Within r2SCAN, CaLa$_{2}$Ag$_{6}$ (P6/mmm) is found to have a lattice parameter along the a axis of 8.255 Å, a lattice parameter c of 3.731 Å, a calculated density of 7.279 g/cm^3, an average nearest-neighbor distance ⟨d$_{NN}$⟩ of 2.933 Å, a minimum first-shell distance around Ca of 3.313 Å and a maximum first-shell bond length around calcium of 3.731 Å.
Within HSE06+D3, butter of arsenic (R$\bar{3}$) (P = 2 GPa) is found to have a lattice parameter along the a axis of 6.284 Å, a lattice parameter c of 18.70 Å, a calculated density of 2.825 g/cm^3, an average nearest-neighbor distance ⟨d$_{NN}$⟩ of 2.192 Å, a minimum first-shell distance around Cl of 2.192 Å and a maximum first-shell bond length around chlorine of 2.192 Å.
RePd6Au2 (C2/m) (-0.5% biaxial strain in the (010) plane) was studied in r2SCAN, where its lattice parameter along the a axis equals 8.790 Å, its b-axis lattice constant equals 3.988 Å, its lattice parameter c equals 8.304 Å, its calculated density equals 14.69 g/cm^3, its average nearest-neighbor distance ⟨d$_{NN}$⟩ equals 2.714 Å and its minimum first-shell distance around Pd equals 2.693 Å.
Within r2SCAN, orthorhombic barium silicide (Pnma) is found to have a lattice parameter along the a axis of 9.041 Å, a b-axis lattice constant of 6.749 Å, a lattice parameter c of 11.60 Å, a calculated density of 3.633 g/cm^3, an average nearest-neighbor distance ⟨d$_{NN}$⟩ of 2.731 Å and a minimum first-shell distance around Ba of 3.390 Å. Experiment gives BaSi2 (Pnma) a = 8.92, b = 6.75, c = 11.57 Å (diffraction, on the paper's own axes) and a density of 3.68 g/cm³ (orthorhombic BaSi2 type).
Within r2SCAN, Al (Im-3m) is found to have a lattice parameter along the a axis of 3.184 Å, a calculated density of 2.775 g/cm^3, an average nearest-neighbor distance ⟨d$_{NN}$⟩ of 2.758 Å, a minimum first-shell distance around Al of 2.758 Å and a maximum first-shell bond length around aluminum of 2.758 Å. In the lab, Al (cubic, Fm-3m) shows a density of 2.7 g/cm³ (293 K).
Within r2SCAN, In$_{2}$Al$_{5}$P$_{3}$As$_{4}$ (R3m) is found to have a lattice parameter along the a axis of 4.035 Å, a lattice parameter c of 69.39 Å, a calculated density of 3.856 g/cm^3, an average nearest-neighbor distance ⟨d$_{NN}$⟩ of 2.446 Å, a minimum first-shell distance around Al of 2.356 Å and a maximum first-shell bond length around aluminum of 2.467 Å.
TaNbCo6 (Pmm2) was studied in r2SCAN, where its lattice parameter along the a axis equals 4.206 Å, its b-axis lattice constant equals 4.979 Å, its lattice parameter c equals 4.684 Å, its calculated density equals 10.62 g/cm^3 and its average nearest-neighbor distance ⟨d$_{NN}$⟩ equals 2.447 Å.
PbSi$_{5}$ (Fmm2) (P = 0.5 GPa) was studied in r2SCAN, where its lattice parameter along the a axis equals 3.971 Å, its b-axis lattice constant equals 9.597 Å, its lattice parameter c equals 30.17 Å, its calculated density equals 4.016 g/cm^3, its average nearest-neighbor distance ⟨d$_{NN}$⟩ equals 2.401 Å and its minimum first-shell distance around Pb equals 2.600 Å.
Co4Ge (C2/c) (no spin) was studied in r2SCAN, where its lattice parameter along the a axis equals 4.758 Å, its b-axis lattice constant equals 10.99 Å, its lattice parameter c equals 4.626 Å, its calculated density equals 9.523 g/cm^3 and its average nearest-neighbor distance ⟨d$_{NN}$⟩ equals 2.316 Å.
Within r2SCAN, Mg$_{2}$WN$_{3}$ (C2/c) is found to have a lattice parameter along the a axis of 9.529 Å, a b-axis lattice constant of 6.152 Å, a lattice parameter c of 5.433 Å, a calculated density of 6.441 g/cm^3, an average nearest-neighbor distance ⟨d$_{NN}$⟩ of 1.984 Å and a conventional unit-cell parameter β of 117.3 degrees.
TaTiIr$_{10}$ (Pmmm) (+1% equibiaxial strain in (001)) was studied in r2SCAN, where its lattice parameter along the a axis equals 3.908 Å, its b-axis lattice constant equals 3.914 Å, its lattice parameter c equals 11.54 Å, its calculated density equals 20.23 g/cm^3, its average nearest-neighbor distance ⟨d$_{NN}$⟩ equals 2.714 Å and its minimum first-shell distance around Ti equals 2.696 Å.
HfTi3Co2Au2 (Cm) was studied in r2SCAN, where its lattice parameter along the a axis equals 10.82 Å, its b-axis lattice constant equals 8.467 Å, its lattice parameter c equals 6.208 Å, its calculated density equals 10.94 g/cm^3, its average nearest-neighbor distance ⟨d$_{NN}$⟩ equals 2.485 Å and its conventional unit-cell parameter β equals 117.2 degrees.
Rh$_{4}$NiCu (P3m1) (-1.6% axial strain in the [0001] direction) was studied in PBEsol, where its lattice parameter along the a axis equals 2.664 Å, its lattice parameter c equals 12.47 Å, its calculated density equals 11.57 g/cm^3, its average nearest-neighbor distance ⟨d$_{NN}$⟩ equals 2.566 Å, its minimum first-shell distance around Ni equals 2.519 Å and its maximum first-shell bond length around nickel equals 2.664 Å.
Ta$_{2}$Co (I4/mcm) was studied in r2SCAN, where its lattice parameter along the a axis equals 6.080 Å, its lattice parameter c equals 4.965 Å, its calculated density equals 15.23 g/cm^3 and its average nearest-neighbor distance ⟨d$_{NN}$⟩ equals 2.559 Å. In the lab, Ta2Co (I4/mcm) shows a = 6.116, c = 4.969 Å (diffraction).
D019 Ni$_{3}$Sn (+2% axial strain in the [11$\bar{2}$0] direction) was studied in r2SCAN, where its lattice parameter along the a axis equals 5.249 Å, its lattice parameter c equals 4.190 Å, its calculated density equals 9.664 g/cm^3, its average nearest-neighbor distance ⟨d$_{NN}$⟩ equals 2.539 Å, its minimum first-shell distance around Ni equals 2.511 Å and its maximum first-shell bond length around nickel equals 2.807 Å. Experimentally, unstrained Ni3Sn (LT, Mg3Cd type, P63/mmc) has a = 5.3 Å (XRD).
Within r2SCAN+D3(BJ), PtTiNb$_{2}$S$_{8}$ (P3m1) (P = 1.5 GPa) is found to have a lattice parameter along the a axis of 3.408 Å, a lattice parameter c of 22.19 Å, a calculated density of 5.100 g/cm^3, an average nearest-neighbor distance ⟨d$_{NN}$⟩ of 2.430 Å, a minimum first-shell distance around S of 2.357 Å and a maximum first-shell bond length around sulfur of 2.476 Å.
Within r2SCAN, Al$_{2}$TaNbO$_{8}$ (Cm) (-1% equibiaxial strain in (100)) is found to have a lattice parameter along the a axis of 12.22 Å, a b-axis lattice constant of 3.735 Å, a lattice parameter c of 6.407 Å, a calculated density of 5.423 g/cm^3, an average nearest-neighbor distance ⟨d$_{NN}$⟩ of 1.855 Å and a minimum first-shell distance around Nb of 1.789 Å.
Within r2SCAN, MgS$_{2}$ (R$\bar{3}$m) is found to have a lattice parameter along the a axis of 3.934 Å, a lattice parameter c of 13.69 Å, a calculated density of 2.401 g/cm^3 and an average nearest-neighbor distance ⟨d$_{NN}$⟩ of 2.250 Å.
Within r2SCAN, a 2D sheet of SnGeS$_{3}$ is found to have a lattice parameter along the a axis of 6.828 Å, a b-axis lattice constant of 10.83 Å, an average nearest-neighbor distance ⟨d$_{NN}$⟩ of 2.290 Å, a z$_{max}$ − z$_{min}$ of the atomic positions of 7.199 Å, a minimum first-shell distance around S of 2.199 Å and a maximum first-shell bond length around sulfur of 2.232 Å.
Within r2SCAN, Y$_{5}$PAs$_{4}$ (Immm) (+0.8% equibiaxial strain in (001)) is found to have a lattice parameter along the a axis of 4.130 Å, a b-axis lattice constant of 5.844 Å, a lattice parameter c of 20.40 Å, a calculated density of 5.230 g/cm^3, an average nearest-neighbor distance ⟨d$_{NN}$⟩ of 2.894 Å and a minimum first-shell distance around P of 2.866 Å.
In5Ga3Te4Se4 (P3m1) (-0.5% biaxial strain in the (0001) plane) was studied in HSE06+D3, where its lattice parameter along the a axis equals 4.048 Å, its lattice parameter c equals 34.87 Å, its calculated density equals 5.402 g/cm^3, its average nearest-neighbor distance ⟨d$_{NN}$⟩ equals 2.651 Å, its minimum first-shell distance around Ga equals 2.554 Å and its maximum first-shell bond length around gallium equals 2.660 Å.
Cu$_{7}$Ag (Fm$\bar{3}$m) was studied in r2SCAN, where its lattice parameter along the a axis equals 7.316 Å, its calculated density equals 9.375 g/cm^3 and its average nearest-neighbor distance ⟨d$_{NN}$⟩ equals 2.587 Å.
Au$_{2}$CdGeS$_{4}$ (Pmn2$_{1}$) (+1.6% equibiaxial strain in (100)) was studied in r2SCAN, where its lattice parameter along the a axis equals 7.795 Å, its b-axis lattice constant equals 7.315 Å, its lattice parameter c equals 6.693 Å, its calculated density equals 6.154 g/cm^3, its average nearest-neighbor distance ⟨d$_{NN}$⟩ equals 2.299 Å and its minimum first-shell distance around Cd equals 2.544 Å.
Within r2SCAN, Ni$_{4}$Cu$_{5}$ (I4/mmm) is found to have a lattice parameter along the a axis of 7.465 Å, a lattice parameter c of 3.546 Å, a calculated density of 9.286 g/cm^3 and an average nearest-neighbor distance ⟨d$_{NN}$⟩ of 2.446 Å.